| formula | space group | system | functional | remark | result | experiment |
|---|---|---|---|---|---|---|
| nickel (Ni) | Pm3̄n | - | PBEsol | doubtful: the cell is unstable against strain in DFT | elastic stiffness constant C11 411.4 GPa; elastic stiffness constant C12 122.8 GPa; elastic stiffness constant C44 -37.71 GPa | - |
| CaSrN₄ | C2 | - | PBEsol | - | V/N 13.7 Å³ per atom | - |
| Mo₂Zr₂C₃ | R3̄m | - | HSE06 | - | electronic density of states near the Fermi level (within about 0.2 eV) 0.374 states/eV per atom | - |
| Ru₃V₂Y | P4/mmm | - | r2SCAN-L | doubtful: the average over energy may be far from the value at the Fermi level itself, and can even change the other way | electronic density of states near the Fermi level (within about 0.2 eV) 0.852 states/eV per atom | - |
| Sr₂GeO₂Te₂ | C2/m | under 6 GPa pressure | HSE06 | - | V/N 21.0 Å³ per atom | - |
| H₃GaNF₃ | Aem2 | (010) in-plane biaxial strain of +0.75% | GLLB-SC | - | effective mass of electrons 0.61 m₀ | - |
| C15 Ni₂Sc | - | - | LDA (VWN) | - | electronic density of states near the Fermi level (within about 0.2 eV) 0.704 states/eV per atom | - |
| In2Al2P3Sb | Cm | on the lattice of Ga2Al2P3Sb | HSE06 | - | calculated bandgap 0.95 eV | - |
| CuRhNb₄ | Cmmm | - | r2SCAN-L | - | electronic density of states near the Fermi level (within about 0.2 eV) 1.089 states/eV per atom | - |
| VTa₂HfS₈ | P2/m | - | HSE06+D3(BJ) | - | calculated bandgap 0.00 eV | - |
| PdCo₃Mn | Imm2 | - | RPA@PBEsol | doubtful: it includes the strain energy of another functional's geometry | enthalpy of formation 0.11 eV per atom | - |
| TiSiO4 | Cmmm | - | B1WC | - | calculated direct gap Eg,dir 2.579 eV | - |
| ZnPdRhTa | I4̄m2 | - | PBEsol | - | calculated bandgap 0.00 eV | - |
| Be2Sn2P3Sb | C2 | - | PET-OMAD-S (machine-learned potential) | - | enthalpy of formation -0.14 eV per atom | - |
| TaPt5 | P-62m | - | EAM (force field) | - | V/N 15.7 Å³ per atom | - |
| barium zincate (BaZnO₂) | P3₁21 | -1% [0001] uniaxial strain | MACE-MPA-0 (machine-learned potential) | - | V/N 17.6 Å³ per atom | unstrained BaZnO2 (P3121): volume 17.00 Å³/atom (diffraction) |
| CuKC₂N₂ | R3̄m | - | PBEsol | - | enthalpy of formation 0.04 eV per atom | - |
| carbon diselenide (CSe₂) | Pa3̄ | under 1 GPa pressure | evGW0@PBEsol | - | calculated bandgap 4.03 eV | - |
| Bi₆OsO₁₂ | R3̄ | under 12 GPa pressure | r2SCAN | - | dilatation ΔV/V -8.964 % | - |
| Al₂Os₃Mn | Cmmm | under 8 GPa pressure | LDA | - | electronic density of states near the Fermi level (within about 0.2 eV) 0.674 states/eV per atom; spin polarization P close to the Fermi level 28.24 %; largest single-site spin moment (m_max) 2.221 μB | - |
| B₄BiAsSb₂ | Amm2 | (001) in-plane biaxial strain of -0.8% | PET-OMat-S (machine-learned potential) | - | V/N 17.7 Å³ per atom | - |
| Mn6NiBi2 | P-62m | -3% biaxial strain in the (10-10) plane | optB88-vdW | doubtful | spin polarization P close to the Fermi level 25.97 % | - |
| SnHg3S4 | P-43m | +2% biaxial strain in the (001) plane | GW (G0W0@r2SCAN) | - | calculated bandgap 0.90 eV | - |
| MAX-phase niobium gallium carbide | - | - | HISS+SOC | - | V/N 14.2 Å³ per atom | - |
| Br | P21/c | - | GW (G0W0@HSE06) | - | calculated bandgap 2.98 eV | - |
| Cu2SiS4 | I-42m | - | PBEsol | - | electronic density of states near the Fermi level (within about 0.2 eV) 0.760 states/eV per atom | - |
| CoAu₅ | Cmmm | using the Ir₅Co cell parameters | r2SCAN | - | electronic density of states near the Fermi level (within about 0.2 eV) 0.523 states/eV per atom; spin polarization P close to the Fermi level -55.63 %; largest single-site spin moment (m_max) 1.828 μB | - |
| Ni₂Fe₃Y | P6/mmm | - | RPA@PBEsol | doubtful: it includes the strain energy of another functional's geometry | enthalpy of formation -0.11 eV per atom | - |
| B₄N₃P | Amm2 | - | PET-OMAD-S (machine-learned potential) | without LO-TO splitting | highest phonon wavenumber at q = 0 (without LO–TO splitting) 1102 1/cm | - |
| XeC₂O₄F₂ | C2/m | (100) in-plane biaxial strain of -4.5% | rVV10 | - | a 6.615 Å; cell parameter along the b axis 9.586 Å; lattice parameter c 4.599 Å; ρ 2.939 g/cm^3; nearest-neighbor distance averaged over all atoms 1.467 Å; minimum distance from Xe to its nearest neighbors 2.056 Å | - |
| zinc germanium arsenide (ZnGeAs₂) | P4̄m2 | - | MN12-SX | - | electronic density of states near the Fermi level (within about 0.2 eV) 0.026 states/eV per atom | - |
| Mo₂TaHfO₈ | C2/m | - | MS-PBEl | doubtful: it includes the strain energy of another functional's geometry | enthalpy of formation -2.34 eV per atom | - |